Simulation summary

Ga8Mg3N16PbSn4 (I-4m2); HSE06 with spin-orbit coupling; band gap with spin-orbit coupling in HSE06 0.50 eV; spin splitting at the valence edge in HSE06 0.000 meV; linear coefficient of the valence edge's spin splitting in HSE06 0.01 eV Å; share of Rashba's pattern in the valence edge's spins in HSE06 0.00 %; spin splitting at the conduction edge in HSE06 0.000 meV; linear coefficient of the conduction edge's spin splitting in HSE06 0.02 eV Å
beta-mercury(II) sulfide (F-43m); HSE06 with spin-orbit coupling; band gap with spin-orbit coupling in HSE06 0.34 eV; split-off energy of the valence edge in HSE06 0.054 eV; spin splitting at the valence edge in HSE06 0.000 meV; linear coefficient of the valence edge's spin splitting in HSE06 0.01 eV Å; share of Rashba's pattern in the valence edge's spins in HSE06 0.00 %; spin splitting at the conduction edge in HSE06 0.000 meV [experiment: HgS (F-43m): optical gap = 0.54 eV (film, absorption edge from transmission and reflection)]
ordered Ge0.125Si0.875 (P-43m); HSE06 with spin-orbit coupling; band gap with spin-orbit coupling in HSE06 0.93 eV; split-off energy of the valence edge in HSE06 0.091 eV; spin splitting at the valence edge in HSE06 0.000 meV; spin splitting at the conduction edge in HSE06 0.000 meV; linear coefficient of the conduction edge's spin splitting in HSE06 0.00 eV Å; share of Rashba's pattern in the conduction edge's spins in HSE06 0.00 %
matlockite-type bismuth(III) oxychloride; HSE06 with spin-orbit coupling; band gap with spin-orbit coupling in HSE06 3.23 eV; spin splitting at the valence edge in HSE06 0.000 meV; linear coefficient of the valence edge's spin splitting in HSE06 0.00 eV Å; share of Rashba's pattern in the valence edge's spins in HSE06 0.00 %; spin splitting at the conduction edge in HSE06 0.000 meV; linear coefficient of the conduction edge's spin splitting in HSE06 0.00 eV Å [experiment: band gap = 3.4 eV]
Hg3Mg4P16PbSi8 (I-4); HSE06 with spin-orbit coupling; band gap with spin-orbit coupling in HSE06 0.00 eV
BiLi3Te3 (R-3); HSE06 with spin-orbit coupling; band gap with spin-orbit coupling in HSE06 1.35 eV; spin splitting at the valence edge in HSE06 0.000 meV; linear coefficient of the valence edge's spin splitting in HSE06 0.00 eV Å; share of Rashba's pattern in the valence edge's spins in HSE06 0.00 %; spin splitting at the conduction edge in HSE06 0.000 meV; linear coefficient of the conduction edge's spin splitting in HSE06 0.00 eV Å
Hg2MgSe3 (Imm2); HSE06 with spin-orbit coupling; band gap with spin-orbit coupling in HSE06 0.87 eV; split-off energy of the valence edge in HSE06 0.356 eV; spin splitting at the valence edge in HSE06 0.000 meV; linear coefficient of the valence edge's spin splitting in HSE06 0.09 eV Å; share of Rashba's pattern in the valence edge's spins in HSE06 99 %; share of the valence edge's spins on one axis in HSE06 60 %
NaO3Pa (Pm-3m); HSE06 with spin-orbit coupling; band gap with spin-orbit coupling in HSE06 4.09 eV; split-off energy of the valence edge in HSE06 1.947 eV; spin splitting at the valence edge in HSE06 0.000 meV; linear coefficient of the valence edge's spin splitting in HSE06 0.00 eV Å; share of Rashba's pattern in the valence edge's spins in HSE06 0.00 %; spin splitting at the conduction edge in HSE06 0.000 meV
ordered In0.25Al0.75P (P-43m); HSE06 with spin-orbit coupling; band gap with spin-orbit coupling in HSE06 2.35 eV; split-off energy of the valence edge in HSE06 0.103 eV; spin splitting at the valence edge in HSE06 0.000 meV; spin splitting at the conduction edge in HSE06 0.000 meV; linear coefficient of the conduction edge's spin splitting in HSE06 0.00 eV Å; share of Rashba's pattern in the conduction edge's spins in HSE06 0.00 %
AsIn3P2 (Cc); HSE06 with spin-orbit coupling; band gap with spin-orbit coupling in HSE06 1.01 eV; split-off energy of the valence edge in HSE06 0.215 eV; spin splitting at the valence edge in HSE06 0.000 meV; linear coefficient of the valence edge's spin splitting in HSE06 0.02 eV Å; share of Rashba's pattern in the valence edge's spins in HSE06 0.00 %; spin splitting at the conduction edge in HSE06 0.000 meV